Computed values

InGa2P2Sb (Imm2, no. 44) by r²SCAN -> theoretical density 4.940 g cm⁻³, average nearest-neighbor distance ⟨d_NN⟩ 2.444 Å, a 4.079 Å, cell length b 12.41 Å, c 5.817 Å, mean separation ⟨d⟩ between phosphorus and its 4 closest neighbors 2.443 Å
Sc4Ru2LiCu (P4/nmm, no. 129), 2 + 2 superlattice by r²SCAN -> theoretical density 5.559 g cm⁻³, average nearest-neighbor distance ⟨d_NN⟩ 2.794 Å, a 4.570 Å, c 12.95 Å, mean separation ⟨d⟩ between copper and its 8 closest neighbors 2.785 Å, mean separation ⟨d⟩ between lithium and its 8 closest neighbors 2.815 Å
TiPdAu (Cmmm), 1 + 1 superlattice by GGA-PBEsol -> theoretical density 12.35 g cm⁻³, average nearest-neighbor distance ⟨d_NN⟩ 2.716 Å, a 4.722 Å, cell length b 8.479 Å, c 4.719 Å, mean separation ⟨d⟩ between gold and its 10 closest neighbors 2.773 Å
Pt2Mo-type MoNi2 by r²SCAN -> theoretical density 9.828 g cm⁻³, average nearest-neighbor distance ⟨d_NN⟩ 2.524 Å, a 2.592 Å, cell length b 3.641 Å, c 7.637 Å, mean separation ⟨d⟩ between molybdenum and its 12 closest neighbors 2.575 Å
SnAu (P6/mmm, no. 191), 3 + 3 superlattice by r²SCAN -> theoretical density 11.36 g cm⁻³, average nearest-neighbor distance ⟨d_NN⟩ 2.779 Å, a 3.055 Å, c 17.13 Å, mean separation ⟨d⟩ between tin and its 8 closest neighbors 3.039 Å, mean separation ⟨d⟩ between gold and its 8 closest neighbors 2.972 Å [measured: SnAu (δ, P63/mmc): density 11700 kg/m³]
MgSiAsP (I212121, no. 24), 1 + 1 superlattice by HSE -> theoretical density 2.991 g cm⁻³, average nearest-neighbor distance ⟨d_NN⟩ 2.355 Å, a 5.769 Å, cell length b 5.846 Å, c 10.42 Å, mean separation ⟨d⟩ between phosphorus and its 4 closest neighbors 2.409 Å
Nb2Ni3 (P4/nmm, no. 129) by r²SCAN -> theoretical density 8.880 g cm⁻³, average nearest-neighbor distance ⟨d_NN⟩ 2.582 Å, a 3.157 Å, c 13.58 Å, mean separation ⟨d⟩ between niobium and its 10 closest neighbors 2.678 Å
Ta5Nb5Mn2 (Pmma, no. 51), 2 + 2 superlattice by r²SCAN -> theoretical density 12.20 g cm⁻³, average nearest-neighbor distance ⟨d_NN⟩ 2.711 Å, a 13.63 Å, cell length b 3.217 Å, c 9.183 Å, mean separation ⟨d⟩ between niobium and its 14 closest neighbors 2.989 Å
Cu3Ag3Sn2 (P21/m, no. 11), 2 + 2 superlattice by r²SCAN -> theoretical density 9.418 g cm⁻³, average nearest-neighbor distance ⟨d_NN⟩ 2.676 Å, a 5.022 Å, cell length b 5.865 Å, c 8.998 Å, ∠(a, c) of the conventional cell 90.16 deg
Zn2SiGeP4 (Pc), 2 + 2 superlattice by r²SCAN -> theoretical density 3.770 g cm⁻³, average nearest-neighbor distance ⟨d_NN⟩ 2.263 Å, a 6.581 Å, cell length b 7.644 Å, c 6.600 Å, ∠(a, c) of the conventional cell 109.5 deg
CrMoP2 (P-3m1, no. 164), 1 + 1 superlattice by r²SCAN -> theoretical density 6.532 g cm⁻³, average nearest-neighbor distance ⟨d_NN⟩ 2.359 Å, a 3.165 Å, c 6.152 Å, mean separation ⟨d⟩ between molybdenum and its 6 closest neighbors 2.450 Å, mean separation ⟨d⟩ between chromium and its 6 closest neighbors 2.328 Å
marcasite-type OsN2 by r²SCAN -> theoretical density 13.34 g cm⁻³, average nearest-neighbor distance ⟨d_NN⟩ 1.624 Å, a 4.115 Å, cell length b 4.922 Å, c 2.682 Å, mean separation ⟨d⟩ between osmium and its 6 closest neighbors 2.080 Å [measured: a = 4.102, b = 4.91, c = 2.714 Å (synchrotron powder XRD at ambient pressure, on the paper's own axes)]